MS2 predicts that Ag7Pt (Fm-3m) has a cell volume per atom of 16 Å³ per atom.
PBEsol predicts that GaAs (P63/mmc) has a cell volume per atom of 19 Å³ per atom. Experimentally, GaAs (F-43m) has a volume of 22.59 Å³/atom (diffraction).